With LDA, we obtain for ZrOSe (P4/nmm, #129) (in the ZrOS lattice) a computed min. direct gap of 0.239 eV.

Calculations on GeS$_{2}$ (I-42d, #122) (uniaxially strained by +2.4% along [110]) with GLLB-SC yield a computed min. direct gap of 4.407 eV.

Calculations on LiSrAs (P-6m2, #187) with GW (G0W0 from PBEsol) yield a computed min. direct gap of 1.499 eV.

Calculations on Cd2Zn3O5 (R3m) with HSE06 yield a computed min. direct gap of 1.200 eV. Experimentally, Cd0.4Zn0.6O (alloy, wurtzite, P63mc) has an optical gap of 2.95 eV (direct, electrodeposited polycrystalline film, optical transmission).

Calculations on ZnCd$_{3}$SeTe$_{3}$ (Pmm2, #25) with DD-RSH-CAM yield a computed min. direct gap of 1.773 eV.

Calculations on ZrPt$_{3}$S$_{8}$ (P-3m1, #164) (in the Hf$_{3}$ZrS$_{8}$ lattice) with r²SCAN yield a computed min. direct gap of 1.065 eV.

Calculations on scheelite-type CaMoO$_{4}$ (I4$_{1}$/a, #88) (uniaxially strained by +3% along [110]) with r2SCAN0 yield a computed min. direct gap of 6.069 eV. Measurements on unstrained CaMoO4 (tetragonal scheelite, I41/a) find a band gap of 3.79 eV (powder, UV-vis diffuse reflectance).

With GW (G0W0 from PBEsol), we obtain for TlCdPCl$_{6}$ (P312, #149) a computed min. direct gap of 4.161 eV.

Calculations on Cd3Hg3Se2Te4 (Cm) (+1.2% uniaxial strain along [010]) with HSE06 yield a computed min. direct gap of 0.649 eV.

With r²SCAN, we obtain for HfSiO$_{4}$ (Pnc2, #30) (in the SiGeO$_{4}$ lattice) a computed min. direct gap of 5.721 eV.

With HSE06, we obtain for MgCd$_{3}$S$_{4}$ (C2/m, #12) a computed min. direct gap of 1.761 eV.

Calculations on Mg$_{2}$HgZn$_{2}$Te$_{5}$ (R3m, #160) with r²SCAN yield a computed min. direct gap of 1.041 eV.

Calculations on cubic ZrO2 (Fm-3m) with DD-r2SCANH yield a computed min. direct gap of 5.924 eV. Experimentally, ZrO2 (monoclinic, P21/c) has a smallest direct gap of 5.3 eV (electron energy loss spectroscopy).

Calculations on LuMgPO (R-3m, #166) with HSE12 yield a computed min. direct gap of 2.992 eV.

With HSE06, we obtain for GaAlAs$_{2}$ (Pmm2, #25) (in the GaAlP$_{2}$ lattice) a computed min. direct gap of 1.827 eV.

Calculations on Cs$_{2}$S (Fm-3m, #225) with CAM-B3LYP yield a computed min. direct gap of 6.044 eV.

With TASK, we obtain for Sc$_{3}$InN$_{4}$ (P4/mmm, #123) (uniaxially strained by +1.5% along [001]) a computed min. direct gap of 1.187 eV.

With HSE06, we obtain for Cd$_{2}$ZnSeTe$_{2}$ (C222, #21) a computed min. direct gap of 1.112 eV.

With HSE06, we obtain for cubic GaAs a computed min. direct gap of 1.391 eV. In experiments on it, the band gap is 1.4 eV (cubic, 298 K).

Calculations on ZnIn$_{2}$SnN$_{4}$ (I-4, #82) with HSE06 yield a computed min. direct gap of 0.803 eV.

With TASK, we obtain for Sr2MgTeO6 (C2/m) (on the lattice of Sr2PdTeO6) a computed min. direct gap of 3.869 eV.

With sX-LDA, we obtain for Xe (P6$_{3}$/mmc, #194) (at 4.5 gigapascals) a computed min. direct gap of 7.314 eV. Experimentally, Xe (solid, Fm-3m) at ambient pressure has a band gap of 9.3 eV (55 K).

Calculations on Rb$_{2}$CsTcO$_{4}$ (I-4, #82) with HSE06 yield a computed min. direct gap of 2.602 eV.

Calculations on CsPbBr$_{3}$ (R-3c, #167) (biaxial ε$_{∥}$ = -3%, (0001) plane) with HSE06 yield a computed min. direct gap of 2.427 eV, a strain energy of 6.588 meV/atom and a ⟨σ$_{∥}$⟩ (tension positive) of -0.828 GPa.

With TPSSh, we obtain for ZrSi$_{2}$C$_{3}$ (Pmm2, #25) a computed min. direct gap of 1.353 eV.

Calculations on SrCdBiF (P4/nmm, #129) (uniaxially strained by -1% along [110]) with r2SCAN+D3(BJ)-ATM yield a computed min. direct gap of 0.908 eV.

Calculations on CsLuSTe (R3m, #160) (in the CsLaSTe lattice) with HSE06 yield a computed min. direct gap of 2.658 eV.

Calculations on GaAl$_{5}$N$_{6}$ (P3m1, #156) with DD-RSH-CAM yield a computed min. direct gap of 5.281 eV.

Calculations on HfAuGa (F-43m, #216) with MS2 yield a computed min. direct gap of 0.879 eV.

With r2SCANh, we obtain for Zr3TiS8 (R-3m) (at 8 GPa) a computed min. direct gap of 0.387 eV.

Calculations on Zn3PI3 (Pm) with DD-r2SCANH yield a computed min. direct gap of 3.617 eV.

With r2SCAN+D3(BJ)-ATM, we obtain for thortveitite-type Sc$_{2}$Si$_{2}$O$_{7}$ a computed min. direct gap of 5.164 eV.